HSE gives Mg2ZnSeS2 in Cmc21 a computed band gap Eg of 3.8 eV.

r²SCAN+rVV10 gives TeO3 in R-3c, #167 a computed band gap Eg of 2.0 eV. Experimentally, it has a band gap of 3.25 eV (VF3-type rhombohedral (phase I, beta-TeO3), powder).

r²SCAN predicts that Zn4BeSi2O10 in P21, #4 has a computed band gap Eg of 2.8 eV.

HSE gives InKO2 in R-3m, #166 a computed band gap Eg of 3.8 eV.

G0W0 with spin-orbit coupling gives Nb2YK2CsO8 in P3m1, #156 a computed band gap Eg of 6.8 eV.

an optimally tuned hybrid with r²SCAN's spin-orbit coupling gives Be5Zn7P8 in P-4m2 a computed band gap Eg of 1.6 eV.

evGW0 predicts that Sr3Cd2Sb2F4 in I4/mmm has a computed band gap Eg of 2.1 eV.

HSE predicts that diamond (C) has a computed band gap Eg of 5.3 eV. Experimentally, C (Fd-3m) has a band gap of 5.3 eV (diamond, 0 K).